* zinc blende ZnS [F-43m]: PBEsol mean atomic volume 19 A^3/atom; vs observed: volume 19.78 Å³/atom (diffraction)
* ordered Cd0.5Zn0.5O [P-4m2]: PBEsol mean atomic volume 14 A^3/atom
* ReWS4 [P-6m2]: PBE+D3(BJ) mean atomic volume 17 A^3/atom
* AlNb2C MAX phase [P63/mmc], +1% biaxial strain in the (11-20) plane: PET-OMat-S (machine-learned potential) mean atomic volume 15 A^3/atom
* BiSbSeTe2 [Cm]: PET-MAD-S 1.6+D3(BJ) (machine-learned potential) mean atomic volume 32 A^3/atom
* BiI [Fm-3m]: r2SCAN+D3(BJ) mean atomic volume 37 A^3/atom; vs observed: BiI (C2/m): volume 39.31 Å³/atom (diffraction)
* TiVO4 [I-4m2], +1.5% biaxial strain in the (001) plane: LDA mean atomic volume 11 A^3/atom
* TaNbCo6 [P-6m2], -2.4% biaxial strain in the (0001) plane: PBEsol mean atomic volume 11 A^3/atom
* M'-TaYO4: MACE-MPA-0+D3(BJ) (machine-learned potential) mean atomic volume 12 A^3/atom; vs observed: volume 12.21 Å³/atom (diffraction)
* LiInF4 [R-3m]: PBE mean atomic volume 12 A^3/atom; vs observed: LiInF4 (Pbcn): volume 11.54 Å³/atom (diffraction)
* SnSrK2Br6 [P4/m], at 4 GPa: PBE+D3 mean atomic volume 32 A^3/atom
* Bi2VCr [P-3m1], +1.6% biaxial strain in the (0001) plane: PBEsol mean atomic volume 22 A^3/atom
* perovskite CrYO3: PBEsol (remark: not the ground state) mean atomic volume 11 A^3/atom
* OsReV2O8 [P21/m]: PBE+U mean atomic volume 11 A^3/atom
* NiCoSi4 [R-3m]: PET-OMat-S (machine-learned potential) mean atomic volume 13 A^3/atom
* PbO [Fm-3m]: PBE mean atomic volume 18 A^3/atom; vs observed: PbO (P4/nmm): volume 19.84 Å³/atom (diffraction)